Relaxed structures from a DFT study of interstitial B in LiNbO3 (R3c)

They can include metastable forms and reference structures, such as a clean host or a free molecule. Learned potentials proposed many of the starting structures, and made any amorphous part.

A periodic cell (BLi16Nb16O48, charge -1), relaxed in r2SCAN with forces of up to 0.40 eV/Å left:
81
Lattice="-5.1376 -8.8986 0 -10.2753 0 0 -5.1376 -2.9662 -9.2559" pbc="T T T"
Li -15.382 -3.026 -9.252
Nb -17.983 -10.394 -8.679
Nb -12.871 -10.435 -8.573
Nb -15.383 -5.997 -8.609
Nb -10.265 -6.008 -8.562
O -9.422 -10.551 -7.692
O -6.824 -6.127 -7.651
O -11.913 -2.888 -7.664
O -14.562 -10.536 -7.647
O -17.344 -8.917 -7.576
O -12.216 -8.874 -7.6
O -14.449 -7.335 -7.643
O -9.297 -7.335 -7.613
O -11.991 -6.091 -7.649
O -14.809 -4.426 -7.59
O -9.66 -4.438 -7.555
O -6.758 -2.881 -7.621
Li -7.761 -4.498 -7.298
Li -12.925 -4.51 -6.983
Li -15.388 -8.907 -6.892
Li -10.313 -8.909 -6.931
Nb -10.38 -2.933 -6.402
Nb -5.045 -2.892 -6.35
Nb -7.625 -7.478 -6.333
Nb -12.809 -7.4 -6.303
O -10.963 -10.294 -5.364
O -13.708 -3.093 -5.373
O -8.57 -3.025 -5.405
O -16.122 -10.324 -5.3
O -13.851 -8.705 -5.279
O -8.698 -8.709 -5.253
O -16.3 -7.638 -5.327
O -11.18 -7.595 -5.348
O -8.428 -5.872 -5.304
O -13.542 -5.842 -5.336
O -11.239 -4.275 -5.224
O -5.96 -4.269 -5.037
Li -15.355 -6.114 -4.785
Li -12.796 -10.263 -4.728
Li -7.697 -10.342 -4.58
Li -10.359 -6.049 -4.594
Nb -8.071 -4.388 -4.204
Nb -15.37 -8.99 -3.965
Nb -10.245 -8.953 -3.999
Nb -12.773 -4.462 -4.023
B -5.789 -4.235 -3.574
O -6.545 -5.522 -3.138
O -4.454 -4.364 -3.074
O -6.708 -3.145 -3.075
O -9.223 -1.484 -3.076
O -11.968 -9.134 -3.046
O -6.785 -9.046 -2.986
O -14.772 -7.348 -2.995
O -9.685 -7.328 -3.004
O -11.932 -5.814 -2.992
O -9.471 -4.556 -2.983
O -4.116 -1.325 -2.995
O -12.239 -2.933 -2.935
Li -12.862 -7.478 -2.456
Li -7.799 -7.477 -2.315
Li -10.335 -2.961 -2.237
Li -4.985 -2.749 -2.044
Nb -7.658 -1.501 -1.675
Nb -10.261 -5.964 -1.616
Nb -5.142 -6.004 -1.607
Nb -2.495 -1.46 -1.649
O -13.708 -6.074 -0.751
O -8.563 -6.102 -0.757
O -13.514 -8.892 -0.743
O -8.41 -8.817 -0.697
O -6.124 -7.292 -0.669
O -10.998 -4.4 -0.701
O -8.68 -2.839 -0.682
O -11.122 -1.658 -0.709
O -6.017 -1.688 -0.722
O -11.231 -7.284 -0.633
O -5.808 -4.449 -0.642
O -3.565 -2.75 -0.603
Li -2.56 -4.384 -0.051
Li -5.117 -0.047 -0.089
Li -7.683 -4.464 -0.021
